DFT-PBEsol gives cubic lithium bismuthide a calculated bandgap of 0.4 eV. When it is measured, the band gap is 0.7 eV (thermal gap).
DFT-r2SCAN predicts that Ru7B3 in P6_3mc, #186 ((10-10) biaxial strain, ε = -2%) has a calculated bandgap of 0.0 eV. In the lab, unstrained Ru7B3 (P63mc) shows a band gap of 0 eV (a metal, no gap).
GLLB-SC predicts that CaCdAsI in Pmm2, #25 (+1% uniaxial strain parallel to [001]) has a calculated bandgap of 2.3 eV.
PBE+D4 gives SrCaCu2Sb2 in P-3m1 (+2% uniaxial strain along [0001], other dimensions held) a calculated bandgap of 0.0 eV.
DFT-r2SCAN gives a sheet of titanium disulfide (TiS2) a calculated bandgap of 0.3 eV.
DFT-PBE predicts that Cu2BiSbS4 in P2_1/m, #11 (+2.4% uniaxial strain parallel to [010]) has a calculated bandgap of 0.5 eV.
DFT-PBEsol gives K6ZnTe4 in P6_3mc, #186 a calculated bandgap of 1.6 eV.
HSEsol predicts that Al5P3As2 in I-4m2, #119 ((110) biaxial strain, ε = -0.75%) has a calculated bandgap of 2.0 eV.
HSE06@PBE predicts that GeSi5N8 in Pm, #6 (+4.5% shear, axes [010] and [001]) has a calculated bandgap of 5.6 eV.
DFT-r2SCAN predicts that silica (SiO2) in Ima2, #46 ((100) biaxial strain, ε = +2.25%) has a calculated bandgap of 6.4 eV. Measurements on unstrained SiO2 (phase not stated) find a band gap of 9.0 eV (300 K).
DFT-PBE gives BiSbTe3 in Cc, #9 a calculated bandgap of 0.3 eV.
HSE06@PBE predicts that PbSrHf2O6 in Pmm2 has a calculated bandgap of 4.7 eV.
PBE0@PBE gives LiBiSe2 in R-3m a calculated bandgap of 2.0 eV.
revPBE gives 4H-silicon carbide (starting from P63mc structure 1) a calculated bandgap of 2.3 eV. When SiC (P63mc) is measured, the band gap is 3.26 eV (4H, 300 K).
HSE06@PBE gives MgZn2O3 in I-4m2 (-0.5% biaxial strain in the (100) plane) a calculated bandgap of 3.2 eV. Experiment gives MgZn2O3 (alloy, P63mc) a band gap of 3.99 eV (film, optical transmission).
DFT (LDA) predicts that AlScTa2O8 in P2, #3 (under 12 GPa) has a calculated bandgap of 3.8 eV.